Simulation summary

Task: estimate the HSE06+D3 result for carbon dioxide-III in Cmce (under 6 GPa).
Answer: electron effective mass 1.15 m_e

Q: What does r²SCAN+SOC give for alpha-Sn in Fd-3m?
A: The theoretical electronic band gap is 0.0 eV.
Measurements on Sn (Fd-3m) find a band gap of 0 eV (at an unstated temperature).